Computed values

According to DFT-HSE06, InAl2GaN2Sb2 in Pm has a θD^el of 326.6 K.

At the DFT-PBEsol level, Pb4ZnSe2Te3 in R3m shows a formation enthalpy of -0.4 eV/atom.

According to WC, TiPd2 in Fmmm has an average DOS within approximately ±0.4 eV of the Fermi level of 0.647 states/eV per atom.

At the r²SCAN+D3(BJ) level, BSb in R-3m shows a V/N of 18 A^3/atom.

At the DFT (LDA) level, NbVCu8 in Cmmm (remark: doubtful: it includes the strain energy of another functional's geometry) shows a formation enthalpy of 0.1 eV/atom.

According to r²SCAN+SOC, EuAgSeF in P4/nmm (+2% uniaxial strain along [110]) has an average DOS within approximately ±0.2 eV of the Fermi level of 1.307 states/eV per atom, a largest atomic spin magnetic moment of 6.517 Bohr magnetons and a maximum magnitude of the site-projected orbital moment of 0.174 Bohr magnetons.

According to DFT-HSE06, Mo2Ru3Al in P4/mmm has a formation enthalpy of -0.2 eV/atom.

According to DFT-PBEsol, In2Te5 in I4/m has a C13 of 8.47 GPa, a C33 of 53.83 GPa, a C44 of 12.07 GPa, a Poisson's ratio from the Hill-averaged bulk and shear moduli of 0.193, a polycrystalline P-wave velocity of 2.539 km/s and a S-wave velocity of the polycrystalline material of 1.567 km/s.

At the DFT-HSE06 level, SrLa2YRu in P4/mmm (remark: doubtful: it includes the strain energy of another functional's geometry) shows a formation enthalpy of -0.2 eV/atom.

At the PET-OMat-S (machine-learned potential) level, B7N2P4As in R3m shows a V/N of 10 A^3/atom.

According to DFT-PBEsol, Ti3WC3N in R3m has a formation enthalpy of -1.0 eV/atom.

At the SevenNet-0+D3(BJ) (machine-learned potential) level, chalcopyrite ZnSnSb2 (+0.75% biaxial strain parallel to (110)) shows a minimum optical phonon frequency ω_min at the Γ point (imaginary modes negative) of 37.94 cm^-1.

At the DFT-PBEsol level, Mg2AgZn2Hg in C2/m (+2.25% biaxial strain parallel to (001)) shows a longest Mg–X distance (X = first-shell neighbor) of 3.343 Å and an out-of-plane strain normal to (001) of -1.532 %.

At the PET-OMAD-S (machine-learned potential) level, In3B2AsSb4 in R3m (remark: doubtful: the cell isn't fully relaxed) shows a minimum optical phonon frequency ω_min at the Γ point (imaginary modes negative) of 16.13 cm^-1.

At the DFT-HSE06 level, Mg2Zn4Se4STe in P1 shows a calculated Eg of 2.8 eV.

According to HISS, Mg5C in R-3m has an average DOS within approximately ±0.2 eV of the Fermi level of 0.398 states/eV per atom.

At the r²SCAN+D3(BJ)-ATM level, Sr3Sc2O5Se in P4/mmm shows a formation enthalpy of -3.3 eV/atom.

In the lab, unstrained Ba2LaRuO6 (P-1) shows an ordered moment of 1.96 μB (powder, for Ru, neutron diffraction). According to DFT-r2SCAN, Ba2LaRuO6 in R-3 (+1.5% biaxial strain in the (0001) plane) (remark: not the ground state) has a largest atomic spin magnetic moment of 1.826 Bohr magnetons, a strain energy per atom of 4.240 meV per atom and a mean in-plane stress (negative in compression) of 2.897 GPa.

According to DFT-r2SCAN, La2Ir in Pnnm has an average DOS within approximately ±0.4 eV of the Fermi level of 0.850 states/eV per atom, a directionally averaged bare plasma frequency of 2.880 eV and a direction-averaged resistivity scaling figure of merit (ρ0λ) of 22.95 10⁻¹⁶ Ω m².

According to DFT-r2SCAN, Sn2Zn2Se3Te in C2 (remark: doubtful: it relaxed to a cell whose proportions differ from the given one's by over 8%) has a calculated Eg^dir of 1.530 eV.

According to DFT-r2SCAN, wurtzite InAs in P6_3mc (+2% axial strain in the [11-20] direction) has a minimum optical phonon frequency ω_min at the Γ point (imaginary modes negative) of 41.95 cm^-1.

At the DFT-PBEsol level, ZrAlGa2 in P4/mmm shows a C13 of 81.01 GPa, a C33 of 175.5 GPa, a C44 of 57.23 GPa, a Poisson's ratio from the Hill-averaged bulk and shear moduli of 0.312, a polycrystalline P-wave velocity of 5.105 km/s and a S-wave velocity of the polycrystalline material of 2.668 km/s.

According to DFT (LDA), MgHf3N4 in Pm-3m has a minimum optical phonon frequency ω_min at the Γ point (imaginary modes negative) of 143.4 cm^-1.

At the rev-vdW-DF2 level, SrPd4In in F-43m shows a V/N of 19 A^3/atom.

At the PBEsol+DMFT level, MoPt2-type VPt2 shows a largest paramagnetic-state d-shell local moment at long times of 0.300 Bohr magnetons, a largest instantaneous d-electron local moment of 1.910 Bohr magnetons and a quasi-particle mass in units of the bare band mass of 1.269.

According to DFT (LDA), Cd2SnSe2Te in C2/m has an average DOS within approximately ±0.4 eV of the Fermi level of 0.189 states/eV per atom.

At the SevenNet-0+D3(BJ) (machine-learned potential) level, Ba2HfS4 in I4/mmm (-2.25% biaxial strain in the (001) plane) shows a V/N of 26 A^3/atom.

At the MACE-MPA-0 (machine-learned potential) level, AlZrSiN in P6_3mc (remark: doubtful: it relaxed to a cell whose proportions differ from the given one's by over 8%; without LO-TO splitting) shows a highest phonon wavenumber at q = 0 (without LO–TO splitting) of 421 cm^-1.

According to MS0, LuCuO2 in R-3m (-1% biaxial strain parallel to (10-10)) has a V/N of 14 A^3/atom.

According to DFT-PBEsol, PtGaAgZn in P4mm has an average DOS within approximately ±0.2 eV of the Fermi level of 0.328 states/eV per atom, a C11 of 173.7 GPa, a C12 of 69.31 GPa, a C13 of 101.3 GPa, a C33 of 128.9 GPa and a C44 of -9.10 GPa.

According to DFT-PBEsol, TiPtGe in P63/mmc has a directionally averaged bare plasma frequency of 4.853 eV, an in-plane Drude plasma frequency of 3.293 eV, a c-axis Drude plasma frequency of 6.997 eV, a direction-averaged resistivity scaling figure of merit (ρ0λ) of 9.255 10⁻¹⁶ Ω m², a ρλ perpendicular to the c-axis of 23.12 10⁻¹⁶ Ω m² and a c-axis resistivity scaling figure of merit (ρ0λ) of 4.208 10⁻¹⁶ Ω m².

At the DFT-r2SCAN level, TaNbAsP in Pmm2 (-3% biaxial strain in the (001) plane) shows a V/N of 16 A^3/atom.